Simulation summary

Compound; Space group; Case; Functional; Result; experiment
NbAlCo; P63/mmc; -; PBEsol; "c33 331.6 GPa; c44 70.77 GPa; Poisson's ratio (Hill) 0.348; v_L (polycrystal) 6.252 km s⁻¹; S-wave velocity of the polycrystalline material 3.020 km s⁻¹; θ_D^el 420.1 K"; -
Sc2FeAl4Sn2; I4/mmm; -; PBEsol; "c33 181.9 GPa; c44 21.48 GPa; Poisson's ratio (Hill) 0.301; v_L (polycrystal) 5.455 km s⁻¹; S-wave velocity of the polycrystalline material 2.911 km s⁻¹; θ_D^el 365.9 K"; -
Sc2PAs; No. 166; -; PBEsol; "c33 157.2 GPa; c44 78.62 GPa; Poisson's ratio (Hill) 0.244; v_L (polycrystal) 6.462 km s⁻¹; S-wave velocity of the polycrystalline material 3.758 km s⁻¹; θ_D^el 465.4 K"; -
MgZrCoRh; No. 111; -; r2SCAN; "c33 240.3 GPa; c44 69.81 GPa; Poisson's ratio (Hill) 0.303; v_L (polycrystal) 5.600 km s⁻¹; S-wave velocity of the polycrystalline material 2.977 km s⁻¹; θ_D^el 398.1 K"; -
SnZnTe2; No. 156; -; r2SCAN+D3(BJ); "c33 27.17 GPa; c44 7.83 GPa; Poisson's ratio (Hill) 0.276"; -
Fr3HBr2; No. 164; -; HSEsol; "c33 16.36 GPa; c44 9.24 GPa; Poisson's ratio (Hill) 0.281; v_L (polycrystal) 1.840 km s⁻¹; S-wave velocity of the polycrystalline material 1.015 km s⁻¹; θ_D^el 95.36 K"; -
Ba2TaPbO6; P4/mmm; -; r2SCAN; "c33 207.1 GPa; c44 52.73 GPa; Poisson's ratio (Hill) 0.263; v_L (polycrystal) 5.177 km s⁻¹; S-wave velocity of the polycrystalline material 2.938 km s⁻¹; θ_D^el 390.4 K"; -
hexagonal diamond Sn; -; -; r2SCAN; "c33 94.07 GPa; c44 20.67 GPa; Poisson's ratio (Hill) 0.254; theoretical Vickers hardness (H_v, empirical model) 3.840 GPa; v_L (polycrystal) 3.720 km s⁻¹; S-wave velocity of the polycrystalline material 2.135 km s⁻¹"; "Sn (I41/amd): Vickers hardness 0.0647 GPa (polycrystal, load 0.49 N, 298 K, Vickers microhardness), longitudinal speed of sound 3380 m/s (293 K), transverse speed of sound 1.67 km/s (298 K); Sn (beta (white tin), I41/amd): Poisson's ratio 0.33"
La3S4; No. 166; -; r2SCAN+rVV10; "c33 36.63 GPa; c44 5.26 GPa; Poisson's ratio (Hill) 0.332"; -
Sr4CuAuSb2; No. 123; on the lattice of Sr4CuAuBi2; r2SCAN; "c33 76.27 GPa; c44 16.14 GPa; Poisson's ratio (Hill) 0.238; v_L (polycrystal) 3.331 km s⁻¹; S-wave velocity of the polycrystalline material 1.953 km s⁻¹; θ_D^el 204.2 K"; -
MgGeAs2; I-42d; at 0.5 GPa; LDA; "c33 72.69 GPa; c44 36.85 GPa; Poisson's ratio (Hill) 0.320; v_L (polycrystal) 4.746 km s⁻¹; S-wave velocity of the polycrystalline material 2.444 km s⁻¹; θ_D^el 281.7 K"; -
BaSr4Y4; No. 139; -; PBEsol; "c33 26.23 GPa; c44 18.19 GPa; Poisson's ratio (Hill) 0.302; v_L (polycrystal) 2.944 km s⁻¹; S-wave velocity of the polycrystalline material 1.569 km s⁻¹; θ_D^el 153.0 K"; -